Calculated properties

molybdenum, substitutional Hf dopant (HfMo), 1 in every 32 substituted | DFT-PBEsol (remark: doubtful: it includes the strain energy of another functional's geometry) | energy of substitution -0.48 eV
Mg<sub>2</sub>CdZnS<sub>2</sub>O<sub>2</sub> [Pm, #6] | DFT-PBEsol | theoretical density 3.958 g/cm3 | mean nearest-neighbour (NN) spacing 2.095 Å | unit cell dimension a 5.907 Å | b 3.685 Å | c-axis length 6.220 Å | lattice parameter β (conventional cell) 91.96 °
GeSiO<sub>4</sub> [P-42<sub>1</sub>m, #113], (100) slab, slab thickness = 8.6 Å | DFT-r2SCAN (remark: doubtful: it includes the strain energy of another functional's geometry) | E<sub>surf</sub> 1.27 J m⁻²
indium phosphide, (110) slab, roughly 8 Å in thickness, outermost P sites occupied by As | DFT-PBEsol | ionization potential 4.93 eV
HfTiN [Cmmm], (100) surface, 10.4 Å film | DFT-PBEsol | mean nearest-neighbour (NN) spacing 2.107 Å | separation of the film's two opposite outermost atomic planes 9.438 Å | minimum nearest-neighbour distance 2.001 Å
Ga<sub>4</sub>Te<sub>3</sub>S [P3m1, #156], neutral Te-on-S antisite (TeS), (0001)-oriented, in-plane biaxial strain of -2%, supercell size 32 atoms | PBE+D3(BJ) | average outward displacement of the defect's nearest neighbors 0.130 Å | largest displacement of a host atom 0.130 Å
aluminum chloride [C2/m, #12], free-standing 2D crystal, 1L nanosheet | PBE+D3(BJ) | electron affinity (EA) 2.38 eV
Sn2GeSeTe2 [P3m1], S substituting for Te (6-fold site), 1 in 8 | PET-OMAD-S (machine-learned potential) | energy of substitution -0.25 eV
TiTaCoAl<sub>3</sub> [Amm2, #38], (010) slab, slab thickness = 7.3 Å | DFT-r2SCAN | E<sub>surf</sub> 2.16 J m⁻²
O3-type NaCrS2 [R-3m], (11-20) surface, 3.5 Å film | DFT-r2SCAN | net spin moment 0.75 Bohr magnetons per atom
SnGeSi<sub>4</sub> [Imm2, #44] | DFT-PBEsol (remark: doubtful: the gap is so narrow that the bands may be inverted) | orientationally averaged effective hole mass (harmonic average) 0.153 m0
Ge3Si3N8 [Pm] | PET-OMat-S (machine-learned potential) | volume 11.6 Å³ per atom
cuprite (cuprous oxide), (111) slab, slab thickness = 12.5 Å | HSE03 | electron affinity (EA) 4.04 eV; vs experimental value: Cu2O (cuprite, Pn-3m): electron affinity = 3.2 eV
TiGa<sub>3</sub>, (100) slab, roughly 8 Å in thickness, outermost Ga sites occupied by Ge | DFT (LDA) | calculated E<sub>g</sub> 0.00 eV
MgSnAs<sub>2</sub>, (11-20) slab, around 9 Å in thickness, indices relative to the ordered structure's axes, outermost As exchanged for Bi | DFT-HSE06 | calculated minimum direct energy gap 0.805 eV
Hf2S2SeTe [Pm], sheet, 1 layer | DFT (LDA) (remark: doubtful: it includes the strain energy of another functional's geometry) | enthalpy of formation -1.32 eV per atom